Q: What does HISS give for GaTaHf (Ima2)?
A: The computed band gap is 0.00 eV.

Q: What does HSEsol+SOC give for an Al6Au2Pd(001) slab (Immm) (19.0 Å film)?
A: The computed band gap is 0.00 eV.

Q: What does GFN1-xTB (tight binding) give for ordered ZrSe0.75S0.25 (I4mm) (remark: doubtful: it relaxed to a cell whose proportions differ from the given one's by over 8%)?
A: The computed band gap is 0.00 eV.

Task: estimate the DFT (r2SCAN) result for Nb2TaGe2 (P4/mbm).
Answer: formation energy -0.46 eV/atom

Q: What does DFT (PBEsol) give for a neutral missing Sn atom in SnY4PTe2 (P2/m) (32-atom cell)?
A: The density of states within about 0.4 eV of the Fermi level is 0.388 states/eV per atom.

Task: estimate the r2SCAN+SOC result for an Ag2H2F5(010) slab (Immm) (4.8 Å film).
Answer: density of states within about 0.2 eV of the Fermi level 0.528 states/eV per atom

Task: estimate the PET-MAD-S 1.6 (machine-learned potential) result for Al3RhMg3Si2 (P-62m).
Answer: formation energy -0.35 eV/atom

Task: estimate the DFT (PBEsol) result for a neutral Li interstitial in GaInCaF6 (P312) (27-atom cell).
Answer: net spin moment of the cell 1 μB and largest spin moment on one atom 0.125 μB

Task: estimate the hybrid DFT (HSE06) result for Hg9BeMg2S6Te6 (Cm) (remark: doubtful: the k-mesh, or the interpolation on it, may be too coarse).
Answer: computed band gap 0.18 eV

Task: estimate the AM05 result for Ge substituting for Nb in TlNbOF4 (C2) (1 in 4) (remark: doubtful: it includes the strain energy of another functional's geometry).
Answer: substitution energy 7.00 eV

When Zn2MgO3 (alloy, P63mc) is measured, the band gap is 3.99 eV (film, optical transmission).
Task: estimate the PBEsol+D3(BJ) result for Zn2MgO3 (I4/mmm).
Answer: computed widest gap near the Fermi level 1.538 eV and computed gap between filled and empty levels 1.538 eV

Q: What does hybrid DFT (HSE06) give for a (110) slab of IrYb (about 12 Å thick)?
A: The density of states within about 0.2 eV of the Fermi level is 1.111 states/eV per atom.

Q: What does r2SCAN+SOC give for a neutral Sc-on-Mg antisite defect in AlAu4ScMg2 (R-3m) (32-atom cell, from the pure elements) (remark: doubtful: it includes the strain energy of another functional's geometry)?
A: The formation energy is -0.66 eV.

Q: What does TASK give for an Ir4FeRu(110) slab (Pmmm) (4.4 Å film) (remark: doubtful: the cells may be in different spin or electronic states, so their differences needn't come from the stated change)?
A: The magnetic moment is 0.67 μB/atom.

Task: estimate the HISS+SOC result for an Ir2BaAs2(100) slab (I4/mmm) (8.1 Å film).
Answer: density of states within about 0.2 eV of the Fermi level 0.177 states/eV per atom

Task: estimate the r2SCAN+rVV10 result for a substitutional Ta impurity at the Hf site in Al3Pd4Hf (R-3m) (1 in 4).
Answer: substitution energy 1.43 eV

Task: estimate the r2SCAN-L result for famatinite Cu3SbS4 (I-42m).
Answer: density of states within about 0.4 eV of the Fermi level 0.292 states/eV per atom

Task: estimate the hybrid DFT (HSE06) result for a neutral Sr vacancy in Sr3InO (Pm-3m) (40-atom cell).
Answer: density of states within about 0.4 eV of the Fermi level 0.575 states/eV per atom

Q: What does MACE-MPA-0 (machine-learned potential) give for Al2Pt5Y (I4/mmm) (remark: without LO-TO splitting)?
A: The highest zone-center phonon is 301 cm-1.

Task: estimate the DFT (r2SCAN) result for a neutral V vacancy in TiVO4 (Pmc21) (24-atom cell) (remark: doubtful).
Answer: largest spin moment on one atom 0.769 μB

Task: estimate the r2SCAN+SOC result for a TcRb2Br2I4(001) slab (C2/m) (18.9 Å film) (remark: doubtful: a label or description may not fit the structure that was computed).
Answer: work function 5.29 eV

Task: estimate the PET-OMAD-S (machine-learned potential) result for a neutral Zr vacancy (site 3 of 3) in Zr5Cu3 (P4/mmm) (32-atom cell, Cu-rich).
Answer: formation energy 2.26 eV

Q: What does r2SCAN+SOC give for N substituting for B in SrPt2B (P3212) (1 in 9) (remark: doubtful: it includes the strain energy of another functional's geometry)?
A: The substitution energy is 1.58 eV.

Q: What does DFT (r2SCAN) give for a neutral missing O atom (next to 5 Mg and 1 Zn) in ZnCdMg6O8 (Cmmm) (32-atom cell, from the pure elements)?
A: The formation energy is 6.56 eV.

Task: estimate the hybrid DFT (HSE06) result for a MoW2Nb(110) slab (F-43m) (4.5 Å film) (remark: doubtful).
Answer: density of states within about 0.2 eV of the Fermi level 0.606 states/eV per atom

Q: What does DFT (PBEsol) give for Mn2IrCo2PtAl2 (P-4m2)?
A: The density of states within about 0.4 eV of the Fermi level is 0.408 states/eV per atom, the spin polarisation near the Fermi level is 71.55 % and the largest spin moment on one atom is 3.174 μB.

Task: estimate the DFT (r2SCAN) result for an AgRuSrP(100) slab (P4/nmm) (4.0 Å film).
Answer: work function 3.95 eV

Q: What does hybrid DFT (HSE06) give for a Zn4Rh2Mg3(100) slab (C2/m) (16.6 Å film) (remark: doubtful: it includes the strain energy of another functional's geometry)?
A: The surface energy is 1.44 J/m2.

Task: estimate the r2SCAN+rVV10 result for V5Cs2O13 (I4mm).
Answer: computed widest gap near the Fermi level 1.941 eV and computed gap between filled and empty levels 0.668 eV

Task: estimate the DFT-LDA result for a cubic titanium hydride(111) slab (12.6 Å film).
Answer: work function 4.50 eV

Task: estimate the hybrid DFT (HSE06) result for Na2TaNbO6 (R3).
Answer: computed band gap 4.06 eV

Q: What does optB86b-vdW give for a substitutional Sb impurity at the Zn site (site 1 of 2) in ZnSn3O4 (Amm2) (1 in 4)?
A: The computed widest gap near the Fermi level is 0.422 eV and the computed gap between filled and empty levels is 0.000 eV.